crystal	symmetry	case	functional	remark	result	lab value
IrSi2	#189	using the IrGa2 cell parameters	optB88-vdW	-	DOS within ~0.2 eV of EF 0.601 states/eV per atom	-
PdCu2Al	F-43m	-	DFT-PBEsol	-	volume per atom 12.8 Å³/atom	-
NaLi3ZrSe4	#215	-	DFT-PBEsol	-	hole conductivity effective mass (directional harmonic mean) 1.653 m_0; Voigt–Reuss–Hill shear modulus 6.59 GPa; modulus of elasticity (Hill average) 17.83 GPa; elastic stiffness c11 38.53 GPa; elastic stiffness c12 11.13 GPa	-
barium metatantalate	#55	-	HISS	-	volume per atom 13.7 Å³/atom	-
Ti3Ag	#123	-	MACE-MPA-0 (machine-learned potential)	-	formation energy per atom -0.01 eV per atom	-
ScCoSi	#129	-	DFT-r2SCAN	-	DOS within ~0.2 eV of EF 0.526 states/eV per atom; Voigt–Reuss–Hill shear modulus 82.22 GPa; modulus of elasticity (Hill average) 203.0 GPa; elastic stiffness c11 241.9 GPa; elastic stiffness c12 86.01 GPa; elastic stiffness c13 78.53 GPa	-
orthorhombic barium indium oxide	-	uniaxial [100] strain of +1.2%	DFT-PBEsol	-	strain energy per atom 0.649 meV/atom; axial stress under uniaxial loading (tensile positive) 1.040 GPa	-
SrCuPtGe2	#119	-	PET-OMat-S (machine-learned potential)	-	Voigt–Reuss–Hill shear modulus 16.71 GPa; modulus of elasticity (Hill average) 46.61 GPa; elastic stiffness c11 129.5 GPa; elastic stiffness c12 28.22 GPa; elastic stiffness c13 60.47 GPa; elastic stiffness c33 109.7 GPa	-
BaAl2H2	#164	-	HSEsol	-	elastic stiffness c33 51.82 GPa; elastic stiffness c44 45.87 GPa; Poisson's ratio (Voigt–Reuss–Hill average) 0.146; longitudinal sound speed in the polycrystalline material 5.253 km/s; polycrystalline transverse sound velocity 3.381 km/s; Debye temperature from elastic constants 423.2 K	-
Sc2GeSb2Te7	P-3m1	-	r2SCAN+rVV10	without LO-TO splitting	maximum zone-center phonon frequency (no LO-TO splitting) 242 cm⁻¹	-
Zr2TiS3H3I3	#8	-	rev-vdW-DF2	-	me* 1.20 m_0	-
Au3Ag	I4/mmm	-	DFT-HSE06	-	DOS within ~0.2 eV of EF 0.227 states/eV per atom; Fermi-surface average of vF 14.79 10⁵ m/s	-
Bi2Se2Te	#8	-	HISS	-	calculated energy band gap 0.93 eV	Bi2Se2Te (alloy, R-3m): band gap = 0.25 eV (ARPES at 10-80 K)
VAgGa2	#123	-	DFT-r2SCAN	-	ρλ along the c-axis 17.50 10⁻¹⁶ Ω m²	-
AuGaSe2	P42/m	-1% biaxial strain in the (110) plane	DFT-PBEsol	-	lowest Γ-point phonon frequency excluding acoustic modes (imaginary reported as negative) 41.48 cm⁻¹	-
Ge3C	C2/m	-	DFT (LDA)	-	polycrystalline transverse sound velocity 3.737 km/s; Debye temperature from elastic constants 486.1 K	-